Computed values

[DFT-PBEsol] Cu2MgS3SeSi (space group Cm), Br_S center (site 2 of 2), 1 in every 12 substituted: total magnetic moment per cell = 1 Bohr magnetons, maximum atom-resolved spin moment = 0.230 Bohr magnetons
[hybrid DFT (HSE06)] hexagonal GaO3Y (space group P6_3cm), Cd_Ga center, 1 in every 6 substituted: calculated largest Eg near the Fermi energy = 3.495 eV, calculated energy gap between occupied and unoccupied states = 1.102 eV, total magnetic moment per cell = 1 Bohr magnetons, maximum atom-resolved spin moment = 0.204 Bohr magnetons
[hybrid DFT (HSE06)] Zr2TiVC4 (space group R3m), (11-20) surface, 7.9 Å film: N(E) within ~0.2 eV of EF = 0.209 states/eV per atom
[hybrid DFT (HSE06)] Ga3YZn(100) surface (space group I4mm), film 10.4 angstroms in thickness (remark: doubtful: it includes the strain energy of another functional's geometry): γ_surf = 0.75 J m-2
[DFT (r2SCAN)] LaPd4Se2 (space group P4_2/mnm), K_La center, 1 in every 4 substituted (remark: doubtful): ΔE_sub = 2.64 eV
[HISS] MnGa2S2Se2 (space group P1), neutral Se vacancy (site 1 of 2), 35-atom cell: calculated largest Eg near the Fermi energy = 3.181 eV, calculated energy gap between occupied and unoccupied states = 3.181 eV, total magnetic moment per cell = 25 Bohr magnetons, maximum atom-resolved spin moment = 4.570 Bohr magnetons
[hybrid DFT (HSE06)] 2H-YCuO2 (space group P63/mmc), Re substituting for Y, 1 in 8 (remark: doubtful): calculated largest Eg near the Fermi energy = 1.240 eV; vs experiment: undoped YCuO2 (phase not stated): optical gap = 3.5 eV
[WC] Ag3Ga3Mg, (10-11)-cut slab, slab thickness of about 13 Å, indexed in the ordered cell, Ag atoms nearest the surface replaced with Zn (remark: doubtful): N(E) within ~0.2 eV of EF = 0.347 states/eV per atom
[hybrid DFT (HSE06)] KTe2Tl (space group I4/mcm), In_Tl center, 1 in every 8 substituted: ΔE_sub = -0.86 eV
[hybrid DFT (HSE06)] Au5Ba(10-10) surface (space group P6/mmm), film 12.0 angstroms in thickness: work function φ = 4.56 eV
[mBEEF] SSe5Sn2Zr (space group Cm) (remark: doubtful: it includes the strain energy of another functional's geometry): formation energy from the elements = -0.68 eV per atom
[DFT (r2SCAN)] wolframite InTaO4 (space group P2/c), Pd substituting for Ta, 1 in 4: ΔE_sub = 11.20 eV
[r2SCAN+D4] Mg2ZnS2Se (space group Cmc21), (100) surface, 11.9 Å film: E_vac − E_CBM = 2.75 eV
[hybrid DFT (HSE06)] CsI3Yb(100) surface (space group Pnma), film 8.6 angstroms in thickness (remark: doubtful: it includes the strain energy of another functional's geometry): γ_surf = 0.16 J m-2
[AM05] hexagonal LiO (space group P63/mmc), Au substituting for Li (site 2 of 2), 2.78% Au: calculated largest Eg near the Fermi energy = 2.154 eV, calculated energy gap between occupied and unoccupied states = 2.154 eV; vs experiment: undoped LiO (P63/mmc): optical gap = 3.0 eV (powder, 295 K, UV/Vis diffuse reflectance)
[hybrid DFT (HSE06)] O4PbZr (space group I4_1md): lattice constant a = 6.923 Å, lattice constant c = 6.666 Å, crystallographic density Dx = 7.535 g cm⁻³, average nearest-neighbor distance = 2.109 Å, minimum nearest-neighbour distance = 2.095 Å